{"formula": "tetragonal ThOTe", "sg": "No. 129", "xc": "rVV10", "length of lattice vector a [Å]": 4.173, "unit cell dimension c [Å]": 7.803, "measured": "a = 4.12, c = 7.56 Å (PbFCl type, X-ray diffraction)"}
{"formula": "orthorhombic ZnSeO3", "sg": "No. 61", "xc": "SCAN", "formation energy [eV atom⁻¹]": -1.21, "measured": "ZnSeO3 (phase not stated): formation enthalpy -155.9 kcal/mol (298 K)"}
{"formula": "γ-CuI", "sg": "No. 216", "xc": "r2SCAN, corrected for spin-orbit coupling", "formation energy [eV atom⁻¹]": -0.18, "measured": "formation enthalpy -67.8 kJ/mol (298.15 K)"}
{"formula": "tetragonal HoAu2", "sg": "No. 139", "xc": "r²SCAN", "cell volume per atom [Å^3/atom]": 20.4, "measured": "volume 20.15 Å³/atom (diffraction)"}
{"formula": "franklinite (ZnFe2O4)", "xc": "revPBE", "remark": "the highest of several", "longitudinal-optical (LO) phonon frequency at the Brillouin zone center [cm-1]": 484}
{"formula": "Heusler Rh2MnGe", "sg": "Fm-3m", "xc": "RPBE", "formation energy [eV atom⁻¹]": -0.46}
{"formula": "full-Heusler LiPd2Ge", "xc": "HSE06+D3", "Debye temperature [K]": 325, "measured": "Debye temperature 244 K (from the heat capacity's T³ term, on a polycrystal)"}
{"formula": "bismoclite (BiOCl)", "xc": "r2SCAN+D4", "cell volume per atom [Å^3/atom]": 18.7, "measured": "volume 18.59 Å³/atom (diffraction)"}
{"formula": "half-Heusler ErPdBi", "xc": "revPBE+D3", "isotropic modulus of rigidity [GPa]": 43.6, "E (polycrystalline average) [GPa]": 113, "effective isotropic Poisson ratio": 0.296, "second-order elastic constant C11 [GPa]": 146, "second-order elastic constant C12 [GPa]": 64.9, "second-order elastic constant C13 [GPa]": 64.9, "measured": "Young's modulus 110 GPa (half-Heusler, polycrystal, spark plasma sintered, PEM)"}
{"formula": "phenakite (Be2SiO4)", "xc": "vdW-DF2", "calculated Eg [eV]": 5.68, "measured": "band gap 8.5 eV (single crystal, 300 K, estimate from VUV reflection and luminescence excitation spectra)"}
{"formula": "GdPdBi", "sg": "F-43m", "xc": "B3LYP", "remark": "in its own antiferromagnetic order", "total magnetic moment per atom [μB per atom]": 0.00}
{"formula": "NaCl", "case": "at the r²SCAN equilibrium geometry", "xc": "r2SCAN with independent particles and G0W0's gap, where absorption reaches 1 per μm", "calculated Eg,opt [eV]": 8.62, "measured": "band gap 8.61 eV (NaCl structure)"}